First-principles data

Q: What does PET-OMAD-S (machine-learned potential) give for RbMgBiCl<sub>6</sub> (P312, No. 149)?
A: The formation energy per atom is -1.57 eV atom⁻¹.

Task: estimate the MACE-MPA-0 (machine-learned potential) result for Sr<sub>6</sub>AlFeO<sub>2</sub> (Fm-3m, No. 225) (-1.5% uniaxial strain along [111], other dimensions held) (remark: without LO-TO splitting).
Answer: highest phonon wavenumber at q = 0 (without LO–TO splitting) 259 1/cm

Q: What does PBEsol give for GaVO<sub>4</sub> (gallium vanadate) (Fd-3m, No. 227)?
A: The average electron effective mass is 1.73 m_e.

Q: What does r²SCAN give for GaAlB<sub>2</sub>P<sub>4</sub> (Cm, No. 8) (remark: without LO-TO splitting)?
A: The highest phonon wavenumber at q = 0 (without LO–TO splitting) is 710 1/cm.

Task: estimate the r²SCAN result for RbO<sub>2</sub>Cl (Cmcm, No. 63).
Answer: static k value 5.5

Task: estimate the PET-OMat-S+D3(BJ) (machine-learned potential) result for LiO (lithium peroxide) (C2/m, No. 12) (-1.2% uniaxial strain along [010]).
Answer: energy relative to the unstrained structure 0.488 meV atom⁻¹ and uniaxial stress (+ tensile, − compressive) -1.357 GPa

Task: estimate the HSE06+D3(BJ) result for TeSe2 (C2/m) (-3% biaxial strain in the (100) plane).
Answer: calculated smallest direct gap 1.514 eV, energy relative to the unstrained structure 14.04 meV atom⁻¹ and average in-plane stress (tensile positive) -2.652 GPa

Task: estimate the r²SCAN result for Hf<sub>2</sub>Pd<sub>3</sub>Ag (P4mm, No. 99) (+1% uniaxial strain along [001]).
Answer: V/N 17.3 Å3/atom

Q: What does HSE12s+SOC give for CaZrGa (P4/nmm, No. 129)?
A: The DOS within ~0.2 eV of E<sub>F</sub> is 0.483 states/eV per atom.

Experimentally, unstrained ZrTe (P-6m2) has a volume of 23.68 Å³/atom (diffraction).
Q: What does r²SCAN+D3(BJ) give for ZrTe (zirconium monotelluride) (P4/nmm, No. 129) (-1.2% biaxial strain in the (001) plane)?
A: The V/N is 24.7 Å3/atom.

Q: What does DSH give for Ca3SeC3 (Cmmm) (+1.5% uniaxial strain along [010])?
A: The calculated smallest direct gap is 1.521 eV.

Task: estimate the HSE06 result for NbRuSi (P4/nmm, No. 129) (on the lattice of NbCoSi).
Answer: DOS within ~0.2 eV of E<sub>F</sub> 0.505 states/eV per atom